{"formula": "Ba₂Ga₂GeSb₆Sn", "sg": "No. 6", "xc": "PET-OMat-S (machine-learned potential)", "volume per atom [Å³/atom]": 32.9}
{"formula": "Cu2CdSiS4", "sg": "I-42m", "xc": "HSE06", "volume per atom [Å³/atom]": 19.4, "measured": "Cu2CdSiS4 (Pmn21): volume 19.24 Å³/atom (diffraction)"}
{"formula": "Ge₂HfO₈Zr", "sg": "No. 2", "xc": "r²SCAN", "volume per atom [Å³/atom]": 10.9}
{"formula": "CsP₂S₇V", "sg": "No. 5", "xc": "PET-OMat-S (machine-learned potential)", "volume per atom [Å³/atom]": 27.6, "measured": "volume 24.78 Å³/atom (293 K, diffraction)"}